Q: What does r²SCAN give for MoWO₆ in Amm2, #38 ((001) biaxial strain, ε∥ = +2%, ε⊥ = 0)?
A: The lowest zone-center optical phonon frequency (negative if imaginary) is -146.7 1/cm.

Task: estimate the GGA-PBE result for VHfO₄ in P4/mmm, #123 (with the lattice vectors of HfZrO₄).
Answer: average DOS within approximately ±0.2 eV of the Fermi level 0.372 states/eV per atom, spin polarization ratio near the Fermi energy 99.77 % and highest spin magnetic moment among all atomic sites 1.300 μ_B

Task: estimate the GGA-PBE result for NiPtIr₂Si₄ in Pm, #6.
Answer: cell parameter a 5.416 Å, unit-cell edge length b 3.499 Å, cell length c 6.012 Å, density ρ 10.94 g/cm^3, mean distance to the closest neighbouring atom 2.394 Å and interaxial angle β in the conventional cell 90.17 degrees

Experimentally, ZrBaO3 (Pm-3m) has a volume of 14.73 Å³/atom (diffraction).
Task: estimate the rigid-ion Morse (force field) result for cubic ZrBaO₃ in Pm-3m, #221 (initialized in the R3m phase).
Answer: mean atomic volume 14.8 Å³ per atom

Task: estimate the GGA-PBE result for CuInRbN₂ in P-4m2, #115.
Answer: magnetic moment 0.00 μ_B/atom

Task: estimate the PET-OMAD-S (machine-learned potential) result for SnPbCs₂I₆ in P4/m, #83.
Answer: elastic stiffness constant C44 4.61 GPa

Q: What does PBE+U give for Cr₂Rb₂Sb₂O₇ in C2/m, #12?
A: The mean atomic volume is 20.7 Å³ per atom.

Task: estimate the GFN1-xTB (tight binding) result for MoWS₂Se₂ in Pm, #6 (biaxially strained by +1% in the (001) plane).
Answer: mean atomic volume 18.5 Å³ per atom

Task: estimate the PET-MAD-S 1.6 (machine-learned potential) result for W2MoSe9 in Cmmm.
Answer: Hill-averaged shear modulus GH 23.55 GPa, VRH-averaged elastic modulus E 62.98 GPa, Poisson's ratio (Hill) 0.337, vL (polycrystal) 4.312 km s⁻¹, isotropic aggregate VS 2.137 km s⁻¹ and Debye characteristic temperature from elastic data 226.1 K

Task: estimate the GGA-PBEsol result for Al₃NiRu₂ in Pmmm, #47 (uniaxial strain ∥ [100]: +2.25%).
Answer: average DOS within approximately ±0.4 eV of the Fermi level 0.376 states/eV per atom

Q: What does GGA-PBEsol give for Al₂Ga₄P₅Sb in Cm, #8?
A: The mean atomic volume is 21.5 Å³ per atom.

Q: What does GGA-PBE give for Cr₃Se₄ in C2/m, #12 (with the lattice vectors of Cr₃Te₄)?
A: The magnetic moment is 1.43 μ_B/atom.

In experiments on SnZnO3 (R-3), the band gap is 3.7 eV (powder, optical absorption).
Q: What does HSE give for SnZnO₃ in R3m, #160?
A: The calculated lowest direct bandgap is 1.215 eV.

Q: What does r²SCAN give for MoHfGaAlO₈ in Cm, #8 (biaxially strained by -1.2% in the (010) plane)?
A: The mean atomic volume is 12.0 Å³ per atom.

Q: What does GGA-PBE give for Nb₂ScYO₈ in P1, #1 (uniaxial strain ∥ [010]: -1.5%)?
A: The calculated lowest direct bandgap is 2.930 eV.

Task: estimate the GGA-PBE result for GeZr₂O₆ in C2, #5 (uniaxial ε_[001] = +1.5%, ε⊥ = 0).
Answer: electron effective mass m* 0.72 m₀

When CdLa2S4 (Th3P4 type, I-43d) is measured, the density is 5.12 g/cm³ (experimental density).
Task: estimate the GGA-PBE result for CdLa₂S₄ in I-42d, #122.
Answer: density ρ 5.138 g/cm^3, mean distance to the closest neighbouring atom 2.752 Å, cell parameter a 8.625 Å, cell length c 9.010 Å and average of the 4 shortest interatomic distances from the S site 2.871 Å

Task: estimate the r²SCAN result for Bi₄AsO₄I in C2/m, #12 (uniaxial strain ∥ [001]: +0.75%).
Answer: calculated lowest direct bandgap 0.652 eV

Q: What does PET-OMat-S+D3(BJ) (machine-learned potential) give for LaLuO3 in P21/m (+1.2% biaxial strain in the (100) plane)?
A: The mean atomic volume is 14.4 Å³ per atom.

Q: What does CHGNet 0.3.0 (machine-learned potential) give for VNbO4 in Cmmm?
A: The mean atomic volume is 11.6 Å³ per atom.

Q: What does PBE+D3 give for SnSi3O8 in C2 (+1% biaxial strain in the (001) plane)?
A: The calculated VBM–CBM gap is 3.49 eV.

Q: What does GGA-PBE give for NiPt₃Si₄ in Pm, #6 (biaxially strained by -1.5% in the (001) plane)?
A: The calculated VBM–CBM gap is 0.00 eV.

Q: What does GGA-PBE give for CuNiRh in I4mm, #107 (biaxially strained by +1% in the (001) plane)?
A: The mean atomic volume is 12.5 Å³ per atom.

Q: What does PBE+D3(BJ) give for NbMoO4 in Cm?
A: The E_f is -2.07 eV/atom.

Task: estimate the TPSS result for Mo₃WHf₂N₆ in P3m1, #156 (at 6 GPa).
Answer: average DOS within approximately ±0.4 eV of the Fermi level 0.348 states/eV per atom

Q: What does GGA-PBEsol give for CdK₄P₂ in R-3m, #166 (uniaxial strain ∥ [11-20]: +0.8%) (remark: doubtful)?
A: The relative permittivity εr (electronic contribution, averaged over directions) is 4.979 and the long-wavelength refractive index n∞ averaged over polarisation directions is 2.231.

Q: What does Stillinger-Weber (force field) give for CdHgS2 in P-4m2?
A: The mean atomic volume is 25.0 Å³ per atom.

Q: What does r²SCAN give for WZrN in Cm, #8?
A: The density ρ is 11.60 g/cm^3, the mean distance to the closest neighbouring atom is 2.128 Å, the cell parameter a is 5.362 Å, the unit-cell edge length b is 9.234 Å, the cell length c is 5.014 Å and the interaxial angle β in the conventional cell is 90.09 degrees.

Task: estimate the HSE06@PBE result for a nanosheet of InTe.
Answer: calculated lowest direct bandgap 1.955 eV

In the lab, Co2FeGe (Fm-3m) shows a saturation moment per atom of 1.385 μB (full-Heusler).
Task: estimate the WC result for Heusler Co2FeGe in Fm-3m.
Answer: magnetic moment 1.35 μ_B/atom

Task: estimate the PET-OMAD-S+D3(BJ) (machine-learned potential) result for LiNaSe in F-43m, #216 (biaxially strained by -0.75% in the (001) plane).
Answer: strain-induced change in total energy 0.463 meV/atom and mean in-plane stress (negative in compression) -0.484 GPa

Task: estimate the GGA-PBEsol result for CuCrSeTe in P3m1, #156 (uniaxial strain ∥ [0001]: +1.6%) (remark: doubtful).
Answer: average Poisson strain -0.593 %